Q: What does HSE give for Mn3PaO6 in P1?
A: The magnetic moment is 0.60 μB per atom.

Q: What does AFQMC on the volume (with the RPA's size correction) give for Mg2GaSbN4 in Pmn21?
A: The bulk modulus by AFQMC is 136.8 GPa, the volume by AFQMC is 12.90 Å³ per atom and the correction by AFQMC to the volume is 0.5 %.

Task: estimate the r²SCAN result for the (121) surface of CdAsP in I212121.
Answer: surface energy 0.59 J/m²

Task: estimate the spin-polarised G₀W₀@HSE06 (with r2SCAN+U's spin-orbit coupling added) result for VP2O7 in P21.
Answer: splitting of the conduction edge between the spins by G0W0 from HSE06 with spin-orbit coupling 0.63 eV, band gap by G0W0 from HSE06 with spin-orbit coupling 3.72 eV and margin from the conduction edge up to the lowest empty d level by G0W0 from HSE06 with spin-orbit coupling 0.00 eV

Task: estimate the r²SCAN result for LiCoMnO4 in P4322.
Answer: density 4.76 g/cm³, energy above competing phases -39 meV/atom and cohesive energy 4.91 eV/atom

Task: estimate the r²SCAN result for CCTO (CaCu3Ti4O12).
Answer: computed band gap 1.23 eV
Experimentally, CaCu3Ti4O12 (Im-3) has a band gap of 1.6 eV (powder, optical absorption at room temperature).

Task: estimate the r²SCAN result for the (11-20) surface plane of SrAlSiH in P3m1.
Answer: ionization energy 4.11 eV

Task: estimate the DFT-LDA result for pilsenite (Bi4Te3).
Answer: bulk modulus 45 GPa

Q: What does r2SCAN+rVV10 give for Mg2ZnO3 in Imm2?
A: The magnetic moment is 0.00 μB per atom.

Task: estimate the r²SCAN result for Mg3Ni in P42/mnm.
Answer: shear modulus 23 GPa and Young's modulus 61 GPa

Task: estimate the r²SCAN result for AlAsO4·H2O in P-1.
Answer: density 3.70 g/cm³, energy above competing phases 5 meV/atom and cohesive energy 4.60 eV/atom

Task: estimate the an optimally tuned hybrid (PBE-based, from HSE06's permittivity, with a spin-orbit correction) result for NaCuO2 in C2/m (permittivity: HSE06).
Answer: computed excess of the least direct gap over the band gap, by the optimally tuned hybrid 0.37 eV